First-principles data

Formula & Space group & Case & Functional & Remark & Result & observed \\
\hline
MoWS4 & P-6m2 & under -1% of biaxial strain in the (0001) plane & PBE0 & - & theoretical maximum bandgap in the neighbourhood of the Fermi energy 2.313 eV; theoretical E$_{gap}$ (HOMO-LUMO) 2.313 eV & unstrained MoWS4 (alloy, P63/mmc): band gap = 1.4 eV (photoluminescence at ambient conditions) \\
CGe$_2$Si$_3$ & No. 156 & neutral missing Ge atom (site 2 of 2), 24-atom simulation cell & DFT-PBEsol & - & average DOS within approximately ±0.4 eV of the Fermi level 0.246 states/eV per atom & - \\
BiS$_3$Sb & No. 8 & Pb at the Bi position (3-fold site), sublattice concentration 1/6 & HSE03 & doubtful & theoretical maximum bandgap in the neighbourhood of the Fermi energy 0.627 eV; M$_{tot}$ per cell 1 μ_B & - \\
BInNSb & No. 160 & (11$\bar{2}$0) facet, 9.0 Å thick layer & DFT-PBE & - & average DOS within approximately ±0.2 eV of the Fermi level 0.286 states/eV per atom & - \\
CoNiPtRu & No. 99 & - & DFT (r2SCAN) & doubtful: it includes the strain energy of another functional's geometry & ΔE$_f$ 0.07 eV atom⁻¹ & - \\
ordered Ga$_{0.5}$Al$_{0.5}$P & No. 156 & (11$\bar{2}$0) facet, 7.8 Å thick layer & DFT (LDA) & - & electron affinity 4.15 eV & - \\
Nb4TaC3N2 & Amm2 & - & DFT (r2SCAN) & doubtful: it includes the strain energy of another functional's geometry & ΔE$_f$ -0.73 eV atom⁻¹ & - \\
Ge$_2$SiSn$_3$ & No. 156 & - & WC & doubtful & average DOS within approximately ±0.4 eV of the Fermi level 0.065 states/eV per atom & - \\
Se$_3$W & No. 130 & - & HSEsol & - & theoretical bandgap energy 0.64 eV & - \\
ordered Ge$_{0.25}$Si$_{0.75}$ & No. 160 & neutral Si antisite on the Ge site (site 1 of 2), silicon-rich, 32 atoms/cell & DFT-PBE & - & ΔE$_f$ 0.03 eV & - \\
Co$_7$Ge$_6$Sc$_4$ & No. 229 & neutral Sc antisite on the Co site (6-fold site), relative to the pure elements, supercell of 34 atoms & DFT (LDA) & - & ΔE$_f$ 1.76 eV & - \\
N$_6$Ti$_5$Zr & No. 164 & - & rSCAN & - & average DOS within approximately ±0.4 eV of the Fermi level 0.382 states/eV per atom & - \\
MoSTe & - & sheet & hybrid DFT (HSE06) & - & theoretical maximum bandgap in the neighbourhood of the Fermi energy 1.696 eV; theoretical E$_{gap}$ (HOMO-LUMO) 1.696 eV & - \\
CN$_2$NbTi$_2$ & No. 71 & (001) facet, 18.3 Å thick layer & DFT-PBE & - & work function φ 3.14 eV & - \\
MoS$_2$Se$_2$W & No. 8 & isolated sheet, 3 layers thick & PBE+D3(BJ) & - & cleaving energy 0.58 J/m² & - \\
ordered Na$_{0.6}$K$_{0.4}$F & No. 166 & - & DFT-PBEsol & - & lattice parameter a 3.449 Å; c 42.86 Å & - \\
PtSe$_4$Sn & No. 164 & neutral Sn interstitial, 24-atom simulation cell & optB88-vdW & - & average DOS within approximately ±0.4 eV of the Fermi level 0.338 states/eV per atom & - \\
AuCd & No. 166 & (11$\bar{2}$0) facet, 7.5 Å thick layer & optB88-vdW & - & average DOS within approximately ±0.2 eV of the Fermi level 0.416 states/eV per atom & - \\
PdZn & No. 166 & neutral missing Zn atom, 32-atom simulation cell & DFT (LDA) & - & average nearest-neighbor outward relaxation at the defect site -0.044 Å; maximum host-atom displacement 0.087 Å & - \\
CuTa & No. 166 & neutral Cu antisite on the Ta site, copper-rich, 32 atoms/cell & PW91 & doubtful: it includes the strain energy of another functional's geometry & ΔE$_f$ 0.44 eV & - \\
6R-TaSe2 & R3m & sheet, 2 layers & PBE+D3(BJ) & - & average distance from each atom to its closest neighbor 2.597 Å; distance between the outermost atomic planes 9.546 Å; average interlayer spacing 6.195 Å & - \\
GeRh & No. 62 & (100) facet, 8.5 Å thick layer & MACE-MPA-0 (machine-learned potential) & - & E$_{surf}$ 1.64 J/m² & - \\
HfSe$_2$ & No. 164 & P at the Se position, (0001)-oriented, in-plane biaxial strain of -0.75%, 1 of 18 sites doped & rev-vdW-DF2 & doubtful: it includes the strain energy of another functional's geometry & substitution energy 1.73 eV & - \\
Ba2TiSnO6 & Fm-3m & neutral Ba vacancy, 30-atom cell & DFT (r2SCAN) & doubtful & M$_{tot}$ per cell 2 μ_B & - \\
BiLi$_2$NbO$_6$ & No. 148 & (11$\bar{2}$0) facet, 10.4 Å thick layer & DFT (r2SCAN) & - & E$_{vac}$ − E$_{VBM}$ 7.44 eV & - \\
ordered Ge$_{0.5}$Si$_{0.5}$S$_2$ & No. 82 & - & DFT-PBEsol & doubtful & orientationally averaged effective hole mass (harmonic average) 1.106 mₑ & - \\
rock-salt InN & Fm-3m & (001) surface, 11.6 Å film & LDA (VWN) & doubtful: it includes the strain energy of another functional's geometry & E$_{surf}$ 1.10 J/m² & - \\
ordered Mo$_{0.5}$W$_{0.5}$N & No. 156 & Cr at the W position (site 1 of 2), sublattice concentration 1/8 & RPBE & doubtful: it includes the strain energy of another functional's geometry & substitution energy -0.48 eV & - \\
Al2Ir & P4/mmm & Ag substituting for Ir, 1 in 8 & DFT-PBE & - & lattice parameter a 4.322 Å; c 2.814 Å; average distance from the impurity site to the 10 nearest atoms 2.673 Å; relative variation of the volume per atom 1.634 % & - \\
CuPt-ordered GaP$_{0.5}$As$_{0.5}$ & - & (11$\bar{2}$0) facet, 4.0 Å thick layer & DFT-PBE & - & electron affinity 3.65 eV & - \\
Al$_2$CoNi & No. 123 & (110) facet, 8.2 Å thick layer & DFT (LDA) & doubtful & work function φ 4.85 eV & - \\
scheelite-type O$_4$PbW & No. 88 & Cl at the O position, sublattice concentration 1/16 & r²SCAN+rVV10 & - & M$_{tot}$ per cell 1 μ_B; maximum atom-resolved spin moment 0.311 μ_B & - \\